Simulation summary

According to r2SCAN+rVV10, Ba$_{11}$Bi$_{4}$Te$_{5}$(100) surface (space group Cc) (remark: may be polar) has an E$_{surf}$ of 0.6 J/m².
At the DFT (r2SCAN) level, LiCr$_{4}$N$_{5}$(0001) surface (space group R$\bar{3}$m) shows a work function of 2.0 eV.
According to DFT (r2SCAN), NbAs (space group I4$_{1}$md) has a V/N of 18 Å³ per atom. As measured, NbAs (I41md) has a volume of 17.39 Å³/atom (diffraction).
At the r2SCAN with independent particles and HSE06's gap, where absorption reaches 1 per μm level, GaTe (space group R3m) (gap: HSE06, wavelength: 589, thickness: 500) (remark: by direct transitions alone, 0.79 eV above the indirect gap) shows a photon energy at which the absorption coefficient reaches 1 μm⁻¹ of 2.07 eV.
According to HSEsol, Sr$_{7}$Sc$_{16}$CrSe$_{32}$ (space group P$\bar{1}$) has a V/N of 26 Å³ per atom.
According to DFT (r2SCAN), La3ScMo8Al16 (space group I4/mmm) has an average energy of a set of vacancies of 1.66 eV.
At the DFT (r2SCAN) level, Sr$_{7}$In$_{3}$O$_{2}$ (space group Cmmm) shows a modulus of elasticity in shear of 27 GPa and a Young's modulus of elasticity of 67 GPa.
According to DFT (r2SCAN), Ti$_{2}$SnB$_{2}$ (space group P$\bar{6}$m2) has a total magnetic moment per atom of 0.0 μ_B/atom.
At the r2SCANh level, Sr16Ca7AlTaW7O48 (space group P1) shows an enthalpy of formation of -3.1 eV per atom.
According to DFT (r2SCAN), KBaTi$_{4}$Si$_{8}$O$_{24}$(001) surface (space group C2/m) has an E$_{surf}$ of 0.3 J/m².
According to r2SCAN+U+rVV10, CuSiO$_{3}$ (space group P$\bar{1}$) has a density ρ of 4.22 g cm⁻³ and a decomposition energy (negative if stable) of 39 meV/atom.
At the DFT (r2SCAN) level, the (001) surface of CsThIr4Ge4 (space group P4mm) shows an E$_{surf}$ of 0.3 J/m².
At the DFT (r2SCAN) level, RhPt$_{6}$Ge(111) surface (space group Fm$\bar{3}$m) shows an E$_{surf}$ of 1.6 J/m².
According to DFT (r2SCAN), RhPt$_{5}$Ge$_{2}$ (space group Cm) has an enthalpy of formation of -0.3 eV per atom.
At the DFT (r2SCAN) level, AgCu$_{4}$ZnO$_{8}$ (space group C2/m) shows a calculated band gap of 0.0 eV.
At the rev-vdW-DF2 level, AgSbO$_{2}$(OH)$_{2}$ (space group C2/m) shows a density ρ of 5.12 g cm⁻³ and a decomposition energy (negative if stable) of 48 meV/atom.